First-principles data

crystal; space group; case; theory; remark; result; observed
GaAl2Ag3Sc3Li3; Imm2, No. 44; (001) biaxial strain, ε = -0.5%; r2SCAN meta-GGA; -; min. optical phonon freq. at Γ (imag. as negative) 74.75 cm⁻¹; -
In2NSb; P3m1, No. 156; -; PBEsol+SOC; doubtful; electronic density of states near the Fermi level (within about 0.4 eV) 0.380 states/eV per atom; -
BeO2; Pa-3, No. 205; -; AM05; without LO-TO splitting; highest optical phonon frequency at Γ 948 cm⁻¹; -
LaIn2BiTeS3; Pm; -; PET-OMat-S (machine-learned potential); -; incompressibility 26 GPa; -
Cs2NaAsBr6; Fm-3m; -; DFT-LDA; -; mean atomic volume 31 Å³/atom; -
Be2SbN3; Cmc21, No. 36; under 10 GPa pressure; r2SCAN+D3(BJ); -; mean atomic volume 9 Å³/atom; -
MoW3Si8; P4/mmm, No. 123; -; HSE06 hybrid DFT; -; calculated bandgap 0.0 eV; -
SrPbAlNbO6; F-43m; -; HSE06 hybrid DFT; doubtful: the cell and its end members may not have kept one structure; E_mix (ref. Sr2AlNbO6 and Pb2AlNbO6, both Fm-3m) -0.524 meV per atom; -
SiO2; P6322, No. 182; [0001] axis strained by +2.4%, remaining dimensions unchanged; PET-OMAD-S (machine-learned potential); without LO-TO splitting; highest optical phonon frequency at Γ 1185 cm⁻¹; unstrained SiO2 (P42/mnm): highest zone-centre phonon 966.2 cm⁻¹ (Raman)
PtAsTe; Pmn21, No. 31; -; r2SCAN meta-GGA; -; min. optical phonon freq. at Γ (imag. as negative) 69.76 cm⁻¹; -
Al2BiLaO6; Imm2, No. 44; -; r2SCAN meta-GGA; -; "a-axis lattice constant 5.377 Å; cell parameter along the b axis 7.542 Å; lattice constant c 5.424 Å; volumetric mass density 7.518 g/cm3; avg. NN distance r_NN 1.984 Å"; -
Zn4O3S; I-42m, No. 121; -; DD-r2SCANH; -; calculated E_g (direct) 2.963 eV; -
Ga2Ru; Fddd, No. 70; (100) biaxial strain, ε = +2%; r2SCAN meta-GGA; -; min. optical phonon freq. at Γ (imag. as negative) 84.23 cm⁻¹; -
In2Tl2Rb3CsTe4; Pm, No. 6; -; DFT-LDA; -; enthalpy of formation -0.6 eV/atom; -
AlGa3P2As2; P3m1, No. 156; uniaxial strain ∥ [1-100]: +0.8%; r2SCAN meta-GGA; -; "a-axis lattice constant 3.944 Å; lattice constant c 12.91 Å; volumetric mass density 4.298 g/cm3; avg. NN distance r_NN 2.392 Å; shortest Al–neighbor distance in the first coordination shell 2.390 Å; first-shell Al bond distance (max.) 2.465 Å"; -
Ga4As3Bi; P-43m, No. 215; -; GFN1-xTB (tight binding); -; mean atomic volume 27 Å³/atom; -
ScMnRuSi2; I-4m2; -; SCAN+rVV10; -; "electronic density of states near the Fermi level (within about 0.4 eV) 0.348 states/eV per atom; spin polarization near the Fermi level 15.80 %; largest single-site spin moment (m_max) 3.028 μ_B"; -
PtHfSr2O6; C2/m, No. 12; -; r2SCAN+D3(BJ)-ATM; -; mean atomic volume 13 Å³/atom; -
Hg4MgS4Se; R3m, No. 160; +1.6% biaxial strain in (0001), no Poisson relaxation; CHGNet 0.3.0 (machine-learned potential); -; min. optical phonon freq. at Γ (imag. as negative) 14.54 cm⁻¹; -
Na2Li4AcScP4; C2/m; -; r2SCAN meta-GGA; -; "hole effective mass m_h* harmonically averaged over directions 0.391 m_0; maximum phonon frequency at Γ (simulation cell) 471.1 cm⁻¹; E_mix (ref. NaLi2AcP2 and NaLi2ScP2, both P-3m1) 56.67 meV per atom"; -
WSc2N4; Fddd, No. 70; -; DFT (PBEsol); -; electron band mass 0.35 m_0; -
Ru2Nb; P63/mmc, No. 194; -; DFT (PBEsol); -; "C33 477.6 GPa; C44 56.93 GPa; isotropically averaged Drude plasma energy 6.025 eV; ab-plane unscreened plasma frequency 6.427 eV; unscreened plasma frequency along c 5.126 eV; (ρλ)_avg over directions 6.406 10⁻¹⁶ Ω m²"; -
AlMgY2; P4/mmm, No. 123; in the unit cell of Y2ZnAl; WC; -; calculated bandgap 0.0 eV; -
antifluorite Mg2Si; -; (110) biaxial strain, ε = +3%; DFT (PBEsol); -; min. optical phonon freq. at Γ (imag. as negative) 228.9 cm⁻¹; -
Sr7BaSi16; Pm, No. 6; -; r2SCAN meta-GGA; doubtful: it includes the strain energy of another functional's geometry; enthalpy of formation -0.4 eV/atom; -
Zr2ScZn; P4mm, No. 99; in the unit cell of MgScZr2; r2SCAN meta-GGA; -; intrinsic resistivity at 300 K 141 micro-ohm cm; -
GaSb4As5; Cm, No. 8; -; HISS; doubtful; electron band mass 0.54 m_0; -
In3Te4; R-3m, No. 166; (0001) biaxial strain, ε = -0.5%; rVV10; -; mean atomic volume 32 Å³/atom; -
rock-salt ZrN; Fm-3m; -2.4% biaxial strain in the (111) plane; r2SCAN meta-GGA; -; mean atomic volume 12 Å³/atom; unstrained ZrN (Fm-3m): volume 11.99 Å³/atom (diffraction)
TiW2O8; P-3m1; -; r2SCAN+rVV10; -; calculated E_g (direct) 2.984 eV; -
AgAlS2; R-3m; -1.2% uniaxial strain along [1-100]; r2SCAN50; -; calculated E_g (direct) 5.743 eV; unstrained AgAlS2 (I-42d): band gap 3.13 eV (single crystal, room-temperature gap)
TaLi3Se2Te2; Cmm2, No. 35; [010] axis strained by +1.5%, remaining dimensions unchanged; r2SCAN meta-GGA; -; "avg. NN distance r_NN 2.533 Å; shortest Li–neighbor distance in the first coordination shell 2.605 Å; first-shell Li bond distance (max.) 3.291 Å"; -